Simulation summary

Ga2 In1 P1 Sb2 (space group Cm) by PET-MAD-S 1.6 (machine-learned potential) (remark: without LO-TO splitting) -> highest zone-center phonon frequency 334 cm⁻¹
Pd2 Ta1 (space group Immm), +1.2% biaxial strain in the (001) plane by optPBE-vdW -> volume 16.2 Å³ per atom [experiment: unstrained Pd2 Ta1 (Immm): volume = 15.36 Å³/atom (diffraction)]
Mg2 S1 Se3 Zn2 (space group P3m1), -2% uniaxial strain along [11-20] by v2-sregTM -> theoretical smallest direct gap 1.873 eV
Ba1 Ca2 S3 (space group Immm) by DFT-PBEsol -> volume 26.5 Å³ per atom
Al1 Mg2 (space group P6_3/mmc) by DFT-r2SCAN -> density 2.076 g/cm³, mean distance to the nearest neighbour 2.973 Å, lattice constant a 3.066 Å, lattice constant c 14.86 Å, mean distance from the Al site to its 12 nearest neighbours 3.019 Å
Rb3SeF (space group Pm-3m) by SevenNet-l3i5 (machine-learned potential) -> volume 32.4 Å³ per atom
Bi1 Na1 O6 Zr2 (space group Imm2) by MS2 (remark: doubtful: it includes the strain energy of another functional's geometry) -> formation energy -2.74 eV per atom
WNb2AlC2 (space group P3m1) by DFT-PBEsol -> volume 12.9 Å³ per atom
Al1 Pt1 V1 (space group F-43m) by PET-OMat-S (machine-learned potential) -> volume 16.9 Å³ per atom
TaNbSiC3 (space group P3m1) by PET-OMat-S (machine-learned potential) (remark: without LO-TO splitting) -> highest zone-center phonon frequency 701 cm⁻¹
Ga2 Te5 (space group I4/m) by SCAN0 -> theoretical band gap 2.36 eV [experiment: Ga2 Te5 (I4/m): smallest direct gap = 1.36 eV (film, optical absorption corrected for scattering)]
Ag1 Ba1 Cu1 Zn1 (space group R3m) by DFT-PBEsol -> theoretical band gap 0.00 eV